Simulation summary

According to DFT (PBEsol), rhodium-site iron (FeRh) in NiRhCa2Ge2 (P-4m2, tetragonal) (1 in 4) has a density of electronic states g(E) within roughly 0.4 eV on either side of the Fermi level of 0.724 states/eV per atom, a spin polarization around the Fermi energy of 4.26 %, a total spin moment ms of the cell of 1.875 μ_B and a maximum site-projected spin moment of 1.648 μ_B.

At the rVV10 level, a two-dimensional structure of 3R-indium(II) selenide (2 layers) shows an electron affinity of 5.01 eV. In experiments on InSe (layered, R3m), the electron affinity is 4.45 eV (few layers).

At the DFT (PBEsol) level, a neutral As-on-Rh antisite (12-fold site) in SrRh6SiAs3 (P-6m2) (33-atom cell, from the pure elements) shows an E_f of 2.24 eV.

At the PBEsol+D3(BJ) level, the (001) face of Ga2CdGeO6 (C2/c, monoclinic) (5.2 Å film) shows an IP of 6.76 eV.